Computed values

Ti3CuIn (C2/m) / r²SCAN / shortest Ti–Cu bond length: 2.57 angstrom / distance between nearest titanium atoms: 2.75 angstrom / shortest Cu–In bond length: 2.77 angstrom
LiUCl5 (C2/c, #15) / r2SCAN+U / volume per atom: 31.3 A^3/atom
CaZr2S4 (Cmcm) / r²SCAN / C_abs/V of a small sphere in water (400–700 nm): 11 μm²/μm³ / C_abs/V of a small sphere in water (700–1350 nm): 13 μm²/μm³
Ag7TaS6 (Pc) / r²SCAN / volume per atom: 21.4 A^3/atom [lab value: volume = 20.77 Å³/atom (diffraction)]